Crystal	Symmetry	Theory	Modulus of rigidity (G) [GPa]	Young's modulus (Y) [GPa]	Poisson's ratio (μ)	Volumetric mass density [g cm⁻³]	Bulk modulus −V(∂P/∂V) [GPa]	Universal anisotropy index A^U	measured
tetragonal FeLaNiP<sub>2</sub>	I-4m2	r²SCAN	55.5	142	0.28	6.35	104	0.77	-
tetragonal GaMnZn<sub>2</sub>	P4/mmm	r²SCAN	55.5	138	0.25	7.59	90.4	0.16	-
tetragonal Ge<sub>2</sub>LuMn<sub>2</sub>	I4/mmm	r²SCAN	52.8	131	0.24	8.28	81.3	0.19	-
CaY3Pt8	P3m1	r²SCAN	50.7	138	0.36	13.8	168	1.5	-
hexagonal CuIn<sub>3</sub>Pt<sub>2</sub>Sc<sub>3</sub>	P-62m	r²SCAN	55.4	143	0.29	9.15	112	0.46	-
monoclinic Ir<sub>3</sub>PdZr<sub>4</sub>	Pm	r²SCAN	43.7	121	0.38	11.7	158	1.6	-
monoclinic C<sub>13</sub>H<sub>8</sub>ClCuN<sub>5</sub>O	P2<sub>1</sub>/m	r2SCAN+rVV10	7.4	19.6	0.32	1.99	16.8	3.2	-
garnet-type F<sub>12</sub>Li<sub>3</sub>Na<sub>3</sub>Sc<sub>2</sub>	-	r²SCAN	23.0	59.0	0.28	2.78	45.0	0.05	-
tetragonal LaScYZn	P4mm	r²SCAN	34.2	82.1	0.20	5.27	45.8	0.28	-
monoclinic Ca<sub>4</sub>NPt	C2/c	r²SCAN	24.3	62.6	0.29	4.15	48.1	0.43	-
hexagonal potassium plumbate	P6<sub>3</sub>/mcm	r²SCAN	33.5	86.6	0.29	5.70	67.9	0.83	-
tetragonal AlRh<sub>4</sub>Zn<sub>2</sub>Zr	P4/mmm	r²SCAN	87.0	228	0.31	9.62	198	0.17	-
monoclinic GeSiY<sub>2</sub>	P2<sub>1</sub>/m	r²SCAN	65.7	158	0.20	5.20	89.0	0.50	-
gamma-indium monoselenide	R3m	r2SCAN+rVV10	15.4	39.0	0.27	5.47	25.5	1.5	density 5.53 g/cm³ (rhombohedral), bulk modulus 24 GPa (3-layer polytype, single crystal, single-crystal X-ray diffraction under pressure)
tetragonal LuMo<sub>4</sub>Na<sub>5</sub>O<sub>16</sub>	I4<sub>1</sub>/a	r²SCAN	24.7	64.8	0.31	4.27	57.8	0.23	-
monoclinic GaInS<sub>2</sub>Se<sub>2</sub>Zn	C2	r²SCAN	23.4	59.2	0.26	4.59	41.8	1.0	-